Computed values

(010)-oriented AuGa surface (#62), 3.7 Å film
functional: r2SCAN meta-GGA
remark: doubtful: it includes the strain energy of another functional's geometry
γ_surf: 0.91 J/m²

(100)-oriented ZrSiS surface (#129), 7.0 Å film
functional: r2SCAN meta-GGA
VBM depth below vacuum: 4.89 eV

In2SeS (#156), sheet, 3 layers
functional: PBE+D3(BJ)
mean nearest-neighbour distance: 2.599 Å
distance between the outermost atomic planes: 21.73 Å
average interlayer distance d: 8.272 Å

(11-20)-oriented InAl2Sb3 surface (#156), 9.0 Å film
functional: r2SCAN meta-GGA
conduction band minimum below the vacuum level: 3.95 eV

(11-20)-oriented CuCrS2 surface (#160), 6.9 Å film
functional: r2SCAN meta-GGA
largest atomic spin magnetic moment: 3.083 μ_B

(110)-oriented HfZrC2 surface (#123), 7.0 Å film
functional: GGA-PBE
mean nearest-neighbour distance: 2.281 Å
distance between the top and bottom atomic planes of the slab: 4.647 Å
shortest interatomic distance: 2.231 Å

SnSb2Te4 (#166), sheet, 2 layers
functional: HSE06 hybrid DFT
conduction band minimum below the vacuum level: 4.31 eV

InAlPSb (#160), arsenic-for-phosphorus substitution (As_P), 1 in 7
functional: GGA-PBEsol
substitutional energy: -0.06 eV

GaAl5P3As3 (#156), zinc-for-aluminum substitution (Zn_Al) (site 3 of 5), 1 in 20
functional: HSE06+D3(BJ)
remark: doubtful
cell spin magnetic moment: 0.000 μ_B
largest atomic spin magnetic moment: 0.000 μ_B

Ge2SbGaTe5 (#156)
functional: rev-vdW-DF2
D(E) averaged from about 0.4 eV below to about 0.4 eV above EF: 0.339 states/eV per atom

CoPt3Ni2 (#123)
functional: GGA-PBEsol
D(E) averaged from about 0.4 eV below to about 0.4 eV above EF: 1.346 states/eV per atom
spin polarization ratio near the Fermi energy: -39.50 %
largest atomic spin magnetic moment: 1.878 μ_B

LuPd3 (Pm-3m), (111) surface, 6.9 Å film
functional: rev-vdW-DF2
remark: doubtful: it includes the strain energy of another functional's geometry
γ_surf: 1.75 J/m²

(110)-oriented zinc-blende ZnSe surface (#216), 12.2 Å film
functional: GGA-PBE
conduction band minimum below the vacuum level: 4.04 eV
lab value: electron affinity = 4.12 eV ((110) face, photoemission ionisation energy minus band gap)

rock-salt HfN (Fm-3m), neutral Hf vacancy, 32-atom cell, N-rich
functional: SevenNet-l3i5 (machine-learned potential)
defect formation energy: -1.48 eV

(11-20)-oriented rhombohedral Sb surface, 10.9 Å film
functional: GGA-PBE
mean nearest-neighbour distance: 2.848 Å
distance between the top and bottom atomic planes of the slab: 8.425 Å
shortest interatomic distance: 2.753 Å

(010)-oriented Na2MnCl4 surface (#55), 12.0 Å film
functional: GGA-PBE
γ_surf: 0.20 J/m²

Mg3Cu5 (C222), neutral Mg vacancy (next to 10 Cu and 2 Mg), 32-atom cell, Mg-rich
functional: revPBE+D3(BJ)
remark: doubtful: it includes the strain energy of another functional's geometry
defect formation energy: 1.76 eV

(110)-oriented NiRu surface (#123), 10.9 Å film
functional: r2SCAN meta-GGA
work function: 4.89 eV

wurtzite CdS (P63mc)
functional: GGA-PBEsol
unit-cell edge length a: 4.118 Å
c-axis length: 6.703 Å
lab value: a = 4.136, c = 6.714 Å

(010)-oriented h-TiAl2 surface, 12.1 Å film
functional: RPBE
calculated Eg: 0.00 eV

YPtZn (#107)
functional: GGA-PBEsol
D(E) averaged from about 0.4 eV below to about 0.4 eV above EF: 0.405 states/eV per atom

Ca2GaSn (#38)
functional: GGA-PBEsol
D(E) averaged from about 0.2 eV below to about 0.2 eV above EF: 0.324 states/eV per atom
mean Fermi speed: 4.378 10⁵ m/s

(11-20)-oriented Ni2SeS surface (#187), 5.4 Å film
functional: DFT-LDA
D(E) averaged from about 0.2 eV below to about 0.2 eV above EF: 0.798 states/eV per atom

Cu2GaAlO4 (#164), neutral copper on the gallium site (Cu_Ga), under -1.2% of biaxial strain in the (0001) plane, 32-atom cell
functional: GGA-PBEsol
remark: doubtful: the moment doesn't fit the electron count, so bands are partly filled on this k-mesh
calculated widest band gap in the vicinity of the Fermi level: 0.919 eV
calculated energy separation between the highest filled and lowest empty states: 0.000 eV
lab value: undoped CuAl0.5Ga0.5O2 (alloy, R-3m): band gap = 2.84 eV (optical absorption)

(100)-oriented Ga2AsCl surface (#31), 6.0 Å film
functional: PET-OMAD-S (machine-learned potential)
γ_surf: 0.30 J/m²

CdCu3S4 (P3m1), neutral Cu vacancy (site 2 of 3), 32-atom cell, from the pure elements
functional: GGA-PBE
remark: doubtful: it includes the strain energy of another functional's geometry
defect formation energy: 1.89 eV

K3NbSe4 (R3c)
functional: PET-OMat-S (machine-learned potential)
arithmetic mean of the Voigt and Reuss shear moduli: 7.79 GPa
isotropic Young's modulus in the Voigt–Reuss–Hill (VRH) scheme: 19.77 GPa
c11: 26.47 GPa
c12: 8.87 GPa
c13: 8.69 GPa
c33: 23.62 GPa

CuPt-type InAlP2
functional: PET-OMat-S (machine-learned potential)
ΔHf: -0.40 eV per atom

In2GaAlSb4 (P3m1), (11-20) surface, 11.2 Å film
functional: GGA-PBEsol
VBM depth below vacuum: 4.76 eV

(11-20)-oriented α-GeTe surface (#160), 6.2 Å film
functional: BLYP
conduction band minimum below the vacuum level: 3.98 eV
lab value: GeTe (R3m): electron affinity = 4.2 eV (2e+20 carriers per cm³, from Al-Al2O3-GeTe junction, tunnelling)

Li3Cu2O4 (#12)
functional: PBE+D3
D(E) averaged from about 0.4 eV below to about 0.4 eV above EF: 0.208 states/eV per atom
spin polarization ratio near the Fermi energy: 96.54 %
largest atomic spin magnetic moment: 0.400 μ_B

ZrTe2 (#164), sheet, 3 layers
functional: DFT-LDA
D(E) averaged from about 0.2 eV below to about 0.2 eV above EF: 0.333 states/eV per atom